With PET-MAD-S 1.6 (machine-learned potential), we obtain for monoclinic CaSF6 (space group C2/m, #12) a lowest optical-branch frequency at the BZ center (negative for an imaginary mode) of -146.2 1/cm.

Calculations on cubic HfFe4Ag intermetallic (space group F-43m, #216) with RPA@PBEsol (remark: doubtful: it includes the strain energy of another functional's geometry) yield a ΔH_f of -0.03 eV/atom.

Calculations on tetragonal scandium manganese silver carbide Sc2MnAgC (space group P4/mmm, #123) with DFT (LDA) (remark: not the ground state; doubtful) yield a ΔH_f of -0.36 eV/atom.

Calculations on orthorhombic WIr2Co intermetallic (space group Amm2, #38) with DFT-HSE06 (remark: doubtful) yield a cell volume per atom of 13.8 Å3/atom.

Calculations on tetragonal Nb3W2 intermetallic (space group I4/mmm, #139) with rMS-RPBEl yield a calculated energy gap of 0.00 eV.

Calculations on Y3PbC (space group Pm-3m) (+1.6% biaxial strain in the (110) plane) with DFT-r2SCAN yield a calculated density of 6.662 g/cm^3, an average nearest-neighbor distance of 2.666 Å, a shortest bond length from Y to its first coordination sphere of 2.464 Å, a distance from yttrium to the furthest atom in its first coordination sphere of 2.493 Å and a strain along the (110) plane normal of -0.761 %.

With WC, we obtain for monoclinic zirconium titanium nickel silicide ZrTi2NiSi4 (space group Pm, #6) (-3.6% biaxial strain parallel to (001)) an electronic density of states near the Fermi level (within about 0.2 eV) of 0.570 states/eV per atom.

Calculations on rhombohedral Sn2Cd3Se2Te3 (space group R-3m, #166) with DFT-r2SCAN yield a calculated density of 6.716 g/cm^3, an average nearest-neighbor distance of 2.996 Å, an a-axis length of 4.266 Å, a lattice parameter c of 52.49 Å and an average Cd-site bond length (6 nearest neighbors) of 2.956 Å.

With PET-OMat-S (machine-learned potential), we obtain for orthorhombic LaScPtFeZn4 (space group Amm2, #38) (remark: without LO-TO splitting) a highest-frequency Γ mode without LO–TO splitting of 219 1/cm.

With LAK, we obtain for monoclinic Fe7Si2O12 (space group C2/c, #15) an electronic density of states near the Fermi level (within about 0.4 eV) of 0.283 states/eV per atom, a spin polarisation in the vicinity of the Fermi level of -100 % and a max. atomic spin moment m_s of 4.038 Bohr magnetons.

With TM, we obtain for monoclinic hafnium vanadium sulfide HfVS4 (space group C2/m, #12) (fixed HfSnS4 cell) a magnetic moment of 0.17 μB/atom.

With DFT-PBEsol, we obtain for trigonal Mg6STe5 (space group P3m1, #156) a ΔH_f of -0.89 eV/atom.

Calculations on CoCu4Sn7 (space group Cmm2) with SG4 yield a calculated energy gap of 0.00 eV.

With DFT-PBEsol, we obtain for ZrCrSi4C6 (space group Pmm2) (-2% uniaxial strain along [001]) an electronic density of states near the Fermi level (within about 0.4 eV) of 0.238 states/eV per atom, a spin polarisation in the vicinity of the Fermi level of 7.99 %, a max. atomic spin moment m_s of 0.745 Bohr magnetons, a strain energy E_s of 3.403 meV/atom and a longitudinal stress in uniaxial tension (+) or compression (−) of -4.715 GPa.

Calculations on triclinic CuV2O6 (copper metavanadate) (space group P-1, #2) with rMS-RPBEl yield a magnetic moment of 0.11 μB/atom.

Calculations on monoclinic Au2CuPd7Sn2 intermetallic (space group Cm, #8) with DFT-HSE06 yield an electronic density of states near the Fermi level (within about 0.4 eV) of 0.312 states/eV per atom.

With CHGNet 0.3.0 (machine-learned potential), we obtain for cubic strontium uranium magnesium oxide Sr2UMgO6 (space group Fm-3m, #225) a lowest optical-branch frequency at the BZ center (negative for an imaginary mode) of -152.0 1/cm.

Calculations on trigonal calcium iron niobium oxide Ca3FeNb2O9 (space group P-3m1, #164) (pressurized to 12 GPa) with DFT-PBEsol (remark: doubtful: the cells may be in different spin or electronic states, so their differences needn't come from the stated change) yield a calculated energy gap of 0.71 eV.

Calculations on monoclinic magnesium mercury telluride MgHg2Te3 (space group Cc, #9) with revTPSS yield an effective mass of electrons of 0.05 m0.

Calculations on trigonal InScPt2Ga2 intermetallic (space group P-3m1, #164) with MS-PBEl yield a cell volume per atom of 17.2 Å3/atom.

With PET-MAD-S 1.6 (machine-learned potential), we obtain for monoclinic Ta16AgAu intermetallic (space group C2/m, #12) a ΔH_f of 0.01 eV/atom.

Measurements on VPt2 (Immm) find a formation enthalpy of -111.6 kJ/mol (direct synthesis calorimetry at 1473 K). With DFT-PBEsol, we obtain for tetragonal VPt2 intermetallic (space group I41/amd, #141) a ΔH_f of -0.50 eV/atom.

With r2SCAN+D3(BJ), we obtain for monoclinic HfSeS4 (space group P2/m, #10) a K_0 of 38 GPa.

With DFT-r2SCAN, we obtain for tetragonal Hf5Ru3 intermetallic (space group P4/mmm, #123) a ΔH_f of -0.60 eV/atom.

With BEEF-vdW, we obtain for orthorhombic Co2Ni3 intermetallic (space group Immm, #71) (fixed Rh2Ni3 cell) (remark: doubtful) a magnetic moment of 1.10 μB/atom.

Calculations on tetragonal barium cobalt silver nitride Ba2CoAgN (space group P4/mmm, #123) with DFT-HSE06 (remark: doubtful: it includes the strain energy of another functional's geometry) yield a ΔH_f of -0.20 eV/atom.

Calculations on trigonal Nb3TeI7 (space group P3m1, #156) (uniaxial [11-20] strain of -1.6%) with PBEsol+DMFT yield a largest paramagnetic-state d-shell local moment at long times of 0.096 Bohr magnetons and a largest instantaneous d-electron local moment of 1.686 Bohr magnetons.

Experimentally, UPtGa (P-62m) has a = 7.063 Å (Fe2P type). Calculations on hexagonal UPtGa intermetallic (space group P-62m, #189) with DFT-PBEsol yield a calculated density of 14.86 g/cm^3, an average nearest-neighbor distance of 2.733 Å, an a-axis length of 6.898 Å, a lattice parameter c of 4.091 Å and an average Pt-site bond length (9 nearest neighbors) of 2.795 Å.

With MS1, we obtain for tetragonal copper strontium tin selenide Cu2SrSnSe4 (space group I-42m, #121) (remark: doubtful: it relaxed to a cell whose proportions differ from the given one's by over 8%) a calculated lowest direct bandgap of 0.940 eV.

Calculations on Pd5Al (space group P4/mmm) with DFT-HSE06 (remark: doubtful: it includes the strain energy of another functional's geometry) yield a ΔH_f of -0.49 eV/atom.

Calculations on orthorhombic Mo2SSe3 (space group Pmm2, #25) with rev-vdW-DF2 yield a cell volume per atom of 19.9 Å3/atom.

Calculations on K2PdBr3Cl (space group Amm2) with DFT-PBEsol (remark: doubtful) yield a hole conductivity effective mass (directional harmonic mean) of 3.164 m0.